Calculated properties

CsNbB2O6 (Pmn21); r2SCAN; a-axis lattice constant 7.579 Å; b 3.996 Å; unit-cell edge length c 9.766 Å [lab value: a = 7.527, b = 3.988, c = 9.717 Å (diffraction, on the paper's own axes)]
kamiokite (Fe2Mo3O8); PBE0; theoretical electronic band gap 2.83 eV [lab value: band gap 1.0 eV (polar hexagonal A2Mo3O8 (kamiokite type), single crystal, optical transmittance)]